Computed values

Compound  Symmetry  Case  Functional  Remark  Result  lab value
Ti$_{2}$PdAl$_{8}$  P4/mmm, no. 123  -  rev-vdW-DF2  -  electronic density of states near the Fermi level (within about 0.4 eV) 0.495 states/eV per atom  -
Mg$_{2}$CuAs$_{2}$O$_{8}$  P$\bar{1}$, no. 2  -  hybrid DFT (HSE06)  -  maximum spin magnetic moment on a single atom 0.770 μB  -
V$_{5}$Mo$_{2}$  -  (100) slab, t$_{film}$ ≈ 9 Å, surface ∥ parent {332}_cubic, outermost V → Ta  DFT (PBEsol)  -  ⟨d$_{NN}$⟩ 2.535 Å; vertical distance between the top and bottom atoms 8.127 Å; substituent–host nearest-neighbor distance in the film 2.541 Å  -
BaIrPtO$_{6}$  P312, no. 149  -  hybrid DFT (HSE06)  -  calculated VBM–CBM gap 0.99 eV  -
Ti$_{3}$Ga  Pm$\bar{3}$n, no. 223  neutral vacant Ga site ($\mathrm{Va_{Ga}}$), 32-site supercell  HISS  -  electronic density of states near the Fermi level (within about 0.4 eV) 0.889 states/eV per atom  -
Hf$_{4}$Pt$_{4}$AlInSb$_{2}$  I$\bar{4}$, no. 82  -  vdW-DF-cx  -  atomic volume 20.9 Å3/atom  -
Cs$_{3}$AgF$_{4}$  Immm, no. 71  neutral vacant Ag site ($\mathrm{Va_{Ag}}$), 32-site supercell  DFT (PBEsol)  -  calculated largest gap near E$_{F}$ 2.571 eV; calculated gap between the highest occupied and lowest unoccupied levels 0.000 eV  -
La$_{2}$PtGa(0 1 0)  P2$_{1}$/m, no. 11  thickness t = 8.6 Å  PET-MAD-S 1.6 (machine-learned potential)  -  γ$_{surf}$ 0.97 J/m^2  -
PoBiBr  P3m1, no. 156  -  MS2  doubtful: it includes the strain energy of another functional's geometry  heat of formation -0.44 eV per atom  -
URuGa(10$\bar{1}$0)  P$\bar{6}$2m, no. 189  thickness t = 11.6 Å  DFT (r2SCAN)  doubtful  γ$_{surf}$ 1.61 J/m^2  -
WCr$_{5}$(1 1 0)  C2/m, no. 12  thickness t = 11.0 Å  DFT (PBEsol)  -  electronic density of states near the Fermi level (within about 0.2 eV) 0.998 states/eV per atom  -
ordered Hf$_{0.5}$Zr$_{0.5}$Ag(1 1 0)  P4mm, no. 99  thickness t = 4.8 Å  hybrid DFT (HSE06)  -  calculated VBM–CBM gap 0.00 eV  -
Ti$_{2}$Pt$_{3}$S$_{5}$Se$_{5}$  P3m1, no. 156  neutral S-on-Ti antisite defect ($\mathrm{S_{Ti}}$) (next to 6 S), 45-atom simulation cell, with respect to the elemental phases  optB88-vdW  doubtful: it includes the strain energy of another functional's geometry  defect formation energy 5.27 eV  -
CsPO2H2  Pnma  Sb substituting for P, 1 in 8  hybrid DFT (HSE06)  -  calculated largest gap near E$_{F}$ 6.039 eV; calculated gap between the highest occupied and lowest unoccupied levels 6.039 eV  -
CuTiGe(0 1 0)  Pnma, no. 62  thickness t = 5.7 Å  DFT (PBEsol)  -  electronic density of states near the Fermi level (within about 0.2 eV) 0.806 states/eV per atom  -
La$_{2}$ScRh$_{4}$P$_{3}$  P$\bar{4}$m2, no. 115  As dopant on a P site ($\mathrm{As_{P}}$) (8-fold site), 1 of 12 replaced  GAM  -  electronic density of states near the Fermi level (within about 0.4 eV) 0.658 states/eV per atom  -
MgZn5Ge3O12  P1  -  rigid-ion Morse (force field)  -  atomic volume 13.3 Å3/atom  -
Ni3CuAl6  P3m1  -  vdW-DF-cx  -  electronic density of states near the Fermi level (within about 0.4 eV) 0.228 states/eV per atom  -
Zr$_{4}$CuGa(1 0 1)  P4/mcc, no. 124  thickness t = 8.1 Å  HSEsol  -  calculated VBM–CBM gap 0.00 eV  -
Ga$_{7}$P$_{6}$As  R3, no. 146  Sn dopant on a Ga site ($\mathrm{Sn_{Ga}}$) (site 3 of 3), 1 of 14 replaced  DFT (r2SCAN)  -  cell parameter a 10.32 Å; lattice parameter c 9.552 Å; ⟨d⟩ from the doped site to its 4 NNs 2.541 Å; relative change in volume per atom 1.867 %  -
MgAl2Se4  I-42m  Te substituting for Se, 1 in 20  DFT (PBEsol)  -  cell parameter a 5.455 Å; lattice parameter c 11.78 Å; ⟨d⟩ from the doped site to its 3 NNs 2.653 Å; relative change in volume per atom 1.351 %  -
PtPd$_{2}$Te$_{6}$(11$\bar{2}$0)  R$\bar{3}$, no. 148  thickness t = 10.5 Å  hybrid DFT (HSE06)  -  calculated VBM–CBM gap 0.00 eV  -
Mg$_{3}$S$_{2}$Se(0 1 0)  Immm, no. 71  thickness t = 7.9 Å  TASK  -  electron affinity 0.81 eV  -
YGa$_{4}$ScN$_{6}$  C2/m, no. 12  -  BEEF-vdW  doubtful  m$_{h}$* (harmonic average over directions) 0.423 m_e  -
PbS$_{2}$  -  (010) slab, thickness of about 10 Å, with substitution of the outermost Pb by Mn  DFT (LDA)  -  vacuum work function 5.20 eV  -
Ga2AsSb  Pmn21  Fe substituting for Ga (next to 1 As and 3 Sb), 1 in 16  r2SCAN50  doubtful: the run may have ended in a false, metastable or unconverged electronic or spin state  calculated largest gap near E$_{F}$ 2.082 eV; calculated gap between the highest occupied and lowest unoccupied levels 2.082 eV; M$_{tot}$ per cell 1 μB; maximum spin magnetic moment on a single atom 2.687 μB  undoped GaAs0.5Sb0.5 (alloy, F-43m): band gap 0.81 eV
RuSn$_{2}$  I4/mcm, no. 140  Au dopant on a Ru site ($\mathrm{Au_{Ru}}$), 1 of 8 replaced  HSE12s  -  electronic density of states near the Fermi level (within about 0.4 eV) 0.381 states/eV per atom  -
AuAg$_{3}$(1 1 0)  Cmcm, no. 63  thickness t = 9.9 Å  rMS-RPBEl  doubtful: it includes the strain energy of another functional's geometry  γ$_{surf}$ 1.05 J/m^2  -
Ba2AuO2I  R-3m  (11-20) surface, 4.3 Å film  rev-vdW-DF2  -  electron affinity 1.85 eV  -
CsVCl$_{6}$(0 1 0)  C2/m, no. 12  thickness t = 6.9 Å  hybrid DFT (HSE06)  -  ionization potential (IP) 7.89 eV  -
β-CuCNS  R3m, no. 160  Re dopant on a Cu site ($\mathrm{Re_{Cu}}$), 1 of 8 replaced  hybrid DFT (HSE06)  -  calculated largest gap near E$_{F}$ 1.630 eV; calculated gap between the highest occupied and lowest unoccupied levels 1.630 eV  undoped CuCNS (beta, hexagonal (rhombohedral), R3m): band gap 3.6 eV (powder, UV-visible absorption)
ScMoO$_{2}$(10$\bar{1}$0)  R$\bar{3}$m, no. 166  thickness t = 3.5 Å  CHGNet 0.3.0 (machine-learned potential)  -  γ$_{surf}$ 0.98 J/m^2  -